DFT results

formula  symmetry  case  theory  mean atomic volume [Å³ per atom]  experiment
Mg2CdZnO4  #38  -  PBE  14.0  -
GaAlO3  #146  +0.75% biaxial strain parallel to (0001)  PET-OMat-S (machine-learned potential)  9.9  -
Ga2Al2AsSb3  #160  -  MACE-MPA-0 (machine-learned potential)  28.4  -
CaCN2  #166  -2.4% strain applied along the [11-20] axis  PBE  14.7  unstrained CaCN2 (R-3m): volume = 14.54 Å³/atom (diffraction)